How well do first-principles methods describe rock-salt PuTe?

Lattice constant a. Measurements give 6.183 Å (NaCl type), 6.177 Å (NaCl type, 298 K) and 6.151 Å. Calculations give 6.172 Å with GGA-PBEsol.

Volume. Measurements give 29.09 Å³/atom (diffraction). Calculations give 31.2 Å³/atom with MACE-MPA-0 (machine-learned potential), 31.15 Å³/atom with r2SCAN+rVV10 and 29.39 Å³/atom with GGA-PBEsol.

Density. Measurements give 10.33 g/cm³ (NaCl type, from X-ray cell). Calculations give 9.91 g/cm³ with r2SCAN+rVV10 and 10.5 g/cm³ with GGA-PBEsol.